Crystal, Space group, Case, Functional, Remark, Result, experimental value
YKF4, R-3m, -, MS2, -, calculated largest gap near E_F 7.454 eV; calculated gap between the highest occupied and lowest unoccupied levels 7.454 eV, -
GaSe, -, "Si substituting for Ga in a sheet, 1 in 18", PBEsol+D3, -, calculated largest gap near E_F 1.504 eV; calculated gap between the highest occupied and lowest unoccupied levels 0.000 eV, -
AlSb, P3m1, "Sn atom occupying an Al lattice site (Sn_{Al}), 1 out of 18", HSE06+D3(BJ), "doubtful: the step to a band edge, which was taken from another method's bands, may not hold here", calculated largest gap near E_F 0.671 eV; calculated gap between the highest occupied and lowest unoccupied levels 0.000 eV, "undoped AlSb (sphalerite, F-43m): band gap = 1.6 eV (298 K)"
scheelite-type ReAgO4, -, "neutral O monovacancy (V_{O}), calculated in a cell of 24 atoms", DFT (PBEsol), -, calculated largest gap near E_F 1.333 eV; calculated gap between the highest occupied and lowest unoccupied levels 1.333 eV, -
AlYO3, R32, "neutral O monovacancy (V_{O}) (next to 2 Al and 2 Y), calculated in a cell of 40 atoms", HSE06@PBE, -, calculated largest gap near E_F 3.630 eV; calculated gap between the highest occupied and lowest unoccupied levels 2.096 eV, -
ordered Mg0.5Zn0.5O, R3m, "neutral O monovacancy (V_{O}) (next to 1 Mg and 3 Zn), calculated in a cell of 28 atoms", HSEsol, -, calculated largest gap near E_F 3.090 eV; calculated gap between the highest occupied and lowest unoccupied levels 3.090 eV, Mg0.5Zn0.5O (alloy): band gap = 4.5 eV (film)
S, P3_221, "substitutional Bi (Bi_{S}), 1 out of 27", r2SCAN meta-GGA, doubtful, calculated largest gap near E_F 1.122 eV, undoped S (Fddd): band gap = 2.5 eV
Cd4S2SeTe, Pm, "neutral Te-on-Cd antisite (next to 1 S, 1 Se and 2 Te), 32-atom cell", HSE06 hybrid DFT, -, calculated largest gap near E_F 0.410 eV, -
ordered Ge0.375Si0.625, Pm, "As atom occupying a Ge lattice site (As_{Ge}) (site 3 of 3), doped with 8.33% arsenic", DFT (PBE), -, calculated largest gap near E_F 0.304 eV; calculated gap between the highest occupied and lowest unoccupied levels 0.000 eV, -
CuLiO, Cmme, "neutral Li antisite on the Cu site (Li_{Cu}), calculated in a cell of 24 atoms", B3LYP, -, calculated largest gap near E_F 3.100 eV; calculated gap between the highest occupied and lowest unoccupied levels 3.100 eV, -
Zn2CdMg2O5, R3m, -, HSE06@PBE, -, calculated largest gap near E_F 2.200 eV; calculated gap between the highest occupied and lowest unoccupied levels 2.200 eV, -
Mg2GeSiO6, R3, "neutral Mg monovacancy (V_{Mg}) (site 2 of 2), calculated in a cell of 40 atoms", DFT (PBEsol), -, calculated largest gap near E_F 4.458 eV; calculated gap between the highest occupied and lowest unoccupied levels 0.000 eV, -
CdMgSSe, R3m, "neutral S-on-Se antisite, 28-atom cell", r²SCANh, -, calculated largest gap near E_F 2.602 eV; calculated gap between the highest occupied and lowest unoccupied levels 2.602 eV, -
CdAg4SrO4, C2, -, HSE06+D3(BJ), -, calculated largest gap near E_F 1.641 eV; calculated gap between the highest occupied and lowest unoccupied levels 1.641 eV, -
Li8BC7, Fmm2, pair in the close arrangement, DFT-LDA, doubtful, calculated largest gap near E_F 0.863 eV, -
AlScY2N4, P2/m, -, DFT (PBE), -, calculated largest gap near E_F 0.323 eV; calculated gap between the highest occupied and lowest unoccupied levels 0.323 eV, -
2H-WSe2, P6_3/mmc, "Cl atom occupying a Se lattice site (Cl_{Se}), (0001)-oriented, in-plane biaxial strain of -0.5%, 1 of 16 sites doped", HSE06 hybrid DFT, -, calculated largest gap near E_F 0.828 eV; calculated gap between the highest occupied and lowest unoccupied levels 0.000 eV, "undoped WSe2 (2H, P63/mmc): band gap = 1.2 eV (bulk, indirect)"
SiC, P3m1, "N atom occupying a C lattice site (N_{C}) (site 3 of 5), 1 out of 20", DFT (PBE), -, calculated largest gap near E_F 1.302 eV; calculated gap between the highest occupied and lowest unoccupied levels 0.000 eV, "undoped SiC (4H, P63mc): band gap = 3.26 eV (300 K)"
W2SSe3, P3m1, "Nb substituting for W (next to 3 S and 3 Se), 1 in 8", GFN1-xTB (tight binding), -, calculated largest gap near E_F 1.044 eV; calculated gap between the highest occupied and lowest unoccupied levels 0.000 eV, -
ordered InTe0.5Se0.5, P6_3mc, "Cd atom occupying an In lattice site (Cd_{In}) (next to 1 In and 3 Se), 1 out of 16", r²SCAN+D3(BJ), "doubtful: the moment doesn't fit the electron count, so bands are partly filled on this k-mesh", calculated largest gap near E_F 0.331 eV; calculated gap between the highest occupied and lowest unoccupied levels 0.000 eV, -
γ-AlLiO2, -, "neutral native Al interstitial (Al_{i}), calculated in a cell of 32 atoms", DFT (PBEsol), -, calculated largest gap near E_F 1.723 eV; calculated gap between the highest occupied and lowest unoccupied levels 0.329 eV, -
ordered BSi6.5Sn7.5, P1, pair in the far arrangement, DFT-LDA, -, calculated largest gap near E_F 0.375 eV; calculated gap between the highest occupied and lowest unoccupied levels 0.000 eV, -
Mg2Zr3O8, P63mc, -, rVV10, -, calculated largest gap near E_F 4.083 eV; calculated gap between the highest occupied and lowest unoccupied levels 4.083 eV, -
ordered Si0.5Ge0.5, Amm2, "neutral Si antisite on the Ge site (Si_{Ge}) (next to 1 Ge and 3 Si), -1.2% biaxial strain in the (100) plane (cubic {110}), 32-atom supercell", HSE06@PBE, -, calculated largest gap near E_F 0.922 eV; calculated gap between the highest occupied and lowest unoccupied levels 0.922 eV, "Si0.5Ge0.5 (alloy, amorphous): optical gap = 1.45 eV (film, hydrogenated a-Si,Ge:H, about 50 at.% Ge, glow discharge, Tauc plot)"
low-temperature Ti3Na2Cl8, -, -, B3LYP, -, calculated largest gap near E_F 1.977 eV; calculated gap between the highest occupied and lowest unoccupied levels 1.977 eV, -
ordered W0.5Mo0.5S2, P-6m2, "vanadium atom occupying a Mo lattice site, doped with 25% vanadium", rSCAN, -, calculated largest gap near E_F 0.750 eV; calculated gap between the highest occupied and lowest unoccupied levels 0.000 eV, "undoped W0.5Mo0.5S2 (alloy, P63/mmc): band gap = 1.4 eV (photoluminescence at ambient conditions)"
TiSiC2, P3m1, -, r2SCAN meta-GGA, -, calculated largest gap near E_F 1.400 eV; calculated gap between the highest occupied and lowest unoccupied levels 1.400 eV, -
ordered Ga0.75Al0.25N, P3m1, -, DFT (PBE), -, calculated largest gap near E_F 2.143 eV; calculated gap between the highest occupied and lowest unoccupied levels 2.143 eV, "Ga0.75Al0.25N (alloy, P63mc): band gap = 3.95 eV (film, 106 nm, 300 K, spectroscopic ellipsometry)"
In2PAs, R3m, -, r²SCANh, -, calculated largest gap near E_F 0.833 eV; calculated gap between the highest occupied and lowest unoccupied levels 0.833 eV, -
WS2, P6_3/mmc, "Bi atom occupying a S lattice site (Bi_{S}), 1 out of 16", PBE0, -, calculated largest gap near E_F 1.080 eV; calculated gap between the highest occupied and lowest unoccupied levels 0.000 eV, "WS2 (layered van der Waals crystal, P63/mmc): band gap = 1.4 eV (300 K, ionic liquid-gated ambipolar transistor transfer curves)"
Ga5InN6, P3m1, "Si atom occupying a Ga lattice site (Si_{Ga}) (site 1 of 5), 1 out of 15", DFT (PBEsol), -, calculated largest gap near E_F 0.371 eV; calculated gap between the highest occupied and lowest unoccupied levels 0.000 eV, -
normal spinel SnZn2O4, Fd-3m, -, B3LYP, doubtful, calculated largest gap near E_F 2.425 eV, -